Computed values

Within r²SCAN+rVV10, HfSSe (space group P2<sub>1</sub>/m, monoclinic) (-0.8% uniaxial strain along [001]) (remark: without LO-TO splitting) is found to have a maximum zone-center phonon frequency (no LO-TO splitting) of 316 cm-1.

Experimentally, Sn (phase not stated) has a Debye temperature of 199 K (limit as T approaches 0 K). bct Sn (space group I4/mmm, tetragonal) was studied in GGA-PBEsol, where its elastic-constant Debye temperature T<sub>D</sub> equals 157.4 K.

Na<sub>5</sub>YSe<sub>2</sub>S<sub>2</sub> (space group P2<sub>1</sub>, monoclinic) was studied in LDA, where its calculated bandgap energy equals 2.3 eV.

Within GGA-PBE, AlTaO<sub>4</sub> (space group P1, triclinic) is found to have a calculated bandgap energy of 3.6 eV.

Hf<sub>3</sub>Zr<sub>3</sub>Ti<sub>2</sub>O<sub>16</sub> (space group C2, monoclinic) was studied in GGA-PBE, where its heat of formation equals -3.3 eV per atom.

MoSeTe (space group R3m, rhombohedral) (+1% biaxial strain in the (0001) plane) was studied in LDA, where its strain energy E<sub>s</sub> equals 2.396 meV per atom and its ⟨σ<sub>∥</sub>⟩ (tension positive) equals 1.846 GPa.

Within RPBE, AgHF2 (space group R-3m) (remark: without LO-TO splitting) is found to have a maximum zone-center phonon frequency (no LO-TO splitting) of 1504 cm-1.

MgAl<sub>2</sub>ZrO<sub>6</sub> (space group R32, rhombohedral) was studied in r²SCAN (remark: doubtful: it includes the strain energy of another functional's geometry), where its heat of formation equals -3.3 eV per atom.

Within GGA-PBEsol, Ge<sub>7</sub>C (space group P-43m, cubic) (+1.5% biaxial strain in the (001) plane) is found to have a DOS within ~0.2 eV of E<sub>F</sub> of 0.108 states/eV per atom, a strain energy E<sub>s</sub> of 3.689 meV per atom and a ⟨σ<sub>∥</sub>⟩ (tension positive) of 2.020 GPa.

Measurements on CsCuCl3 (distorted hexagonal perovskite, P6522) find a bulk modulus of 17 GPa (300 K, synchrotron powder XRD in diamond anvil cell). Within PET-OMat-S (machine-learned potential), cubic perovskite CsCuCl<sub>3</sub> is found to have a bulk elastic modulus of 36 GPa.

cubic perovskite RbCdCl<sub>3</sub> was studied in HSE06, where its calculated direct band gap equals 3.366 eV.

Within RPBE, Mg3Se2S (space group Imm2) is found to have a calculated direct band gap of 2.891 eV.

Within SCAN, Fe<sub>2</sub>CoPt<sub>3</sub>Ni<sub>2</sub> (space group Pmm2, orthorhombic) (+6.75% shear strain between [001] and [010]) is found to have a net magnetic moment μ of 1.4 μB per atom.

Within GGA-PBEsol, a nanosheet of GeSb<sub>2</sub>SeTe<sub>3</sub> (+1% biaxial strain in its plane) (remark: without LO-TO splitting) is found to have a maximum zone-center phonon frequency (no LO-TO splitting) of 181 cm-1.

Within PET-OMAD-S (machine-learned potential), SrSnO3 (space group Pm-3m) (on the lattice of SrTiO3) is found to have a Voigt–Reuss–Hill shear modulus of 127.2 GPa, a polycrystalline Young's modulus (Hill) of 329.5 GPa, an elastic tensor component C<sub>11</sub> of 518.2 GPa, an elastic tensor component C<sub>12</sub> of 144.0 GPa, an elastic tensor component C<sub>44</sub> of 97.76 GPa and a Hill-averaged Poisson ratio of 0.296.

ReTe2 (space group Pa-3) was studied in rVV10, where its DOS within ~0.4 eV of E<sub>F</sub> equals 0.936 states/eV per atom, its spin polarization near E<sub>F</sub> equals -37.42 %, its maximum site-projected spin moment equals 0.560 μ_B and its E − E_2H equals 47.41 meV per atom.

Within GGA-PBEsol, perovskite cesium cadmium fluoride (+1% biaxial strain in the (111) plane) is found to have a calculated direct band gap of 4.315 eV.

Hf<sub>2</sub>MoN<sub>3</sub> (space group P-3m1, trigonal) was studied in PET-MAD-S 1.6 (machine-learned potential) (remark: without LO-TO splitting), where its maximum zone-center phonon frequency (no LO-TO splitting) equals 583 cm-1.

Pb<sub>8</sub>SeTe<sub>7</sub> (space group C2/m, monoclinic) (-0.8% uniaxial strain along [010]) was studied in GGA-PBE, where its largest Pb–ligand distance in the first coordination shell equals 3.308 Å and its mean transverse strain ε<sub>trans</sub> equals 0.251 %.

In the lab, SnO2 (P42/mnm) shows a volume of 11.91 Å³/atom (diffraction). Within PET-OMAD-S+D3(BJ) (machine-learned potential), rutile SnO<sub>2</sub> is found to have an atomic volume of 12 A^3/atom.

α-quartz SiO<sub>2</sub> (-1% biaxial strain in the (0001) plane) was studied in GGA-PBEsol, where its lowest zone-centre optic mode frequency (negative when imaginary) equals 125.3 cm-1.

Cd<sub>3</sub>Zn<sub>2</sub>O<sub>5</sub> (space group R-3m, rhombohedral) (-1% uniaxial strain along [0001]) was studied in PW91 (remark: doubtful), where its DOS within ~0.2 eV of E<sub>F</sub> equals 0.020 states/eV per atom.

Within PW91, a sheet of Hf3TaSe8 is found to have a work function Φ of 5.0 eV.

Na2CoSnO4 (space group C2/m) (+2% biaxial strain in the (001) plane, other dimensions held) was studied in PET-OMat-S (machine-learned potential), where its strain energy E<sub>s</sub> equals 6.512 meV per atom and its ⟨σ<sub>∥</sub>⟩ (tension positive) equals 4.158 GPa.

MoGeSi (space group P2<sub>1</sub>/m, monoclinic) (+3% uniaxial strain along [100]) was studied in PET-OMat-S (machine-learned potential), where its strain energy E<sub>s</sub> equals 8.677 meV per atom and its applied uniaxial stress (σ > 0 for tension) equals 6.154 GPa.

Within GGA-PBEsol, Zr<sub>3</sub>Ta<sub>5</sub>C<sub>8</sub> (space group R-3m, rhombohedral) is found to have a lattice constant a of 3.193 Å, a c-axis length of 62.81 Å, a mass per unit volume of 11.45 g cm⁻³, a mean distance to the closest neighbouring atom of 2.244 Å, a shortest bond length from Ta to its first coordination sphere of 2.227 Å and a largest Ta–ligand distance in the first coordination shell of 2.236 Å.

Experimentally, MgTe (P63mc) has a volume of 33.00 Å³/atom (diffraction). MgTe (space group P6422) was studied in PET-OMat-S+D3(BJ) (machine-learned potential), where its atomic volume equals 29 A^3/atom.

Ca<sub>2</sub>Cr<sub>2</sub>O<sub>5</sub> (space group Pbam, orthorhombic) was studied in r²SCAN (remark: not the ground state), where its heat of formation equals -2.7 eV per atom.

PtPd<sub>4</sub> (space group R-3m, rhombohedral) was studied in GGA-PBEsol, where its atomic volume equals 15 A^3/atom.

Within EAM (force field), W<sub>3</sub>Mo (space group C2/m, monoclinic) (Immm order) is found to have an energy difference ΔE with respect to the P2/m ordered configuration of 3.319 meV per atom.

A nanosheet of ZrSnSe<sub>2</sub>Te<sub>2</sub> was studied in GGA-PBEsol (remark: doubtful), where its work function Φ equals 5.2 eV.

Within GGA-PBEsol, BaVO<sub>2</sub>S (space group Pmm2, orthorhombic) (spins ferromagnetic) is found to have a DOS within ~0.4 eV of E<sub>F</sub> of 0.442 states/eV per atom, a spin polarization near E<sub>F</sub> of 65.00 % and a maximum site-projected spin moment of 0.730 μ_B.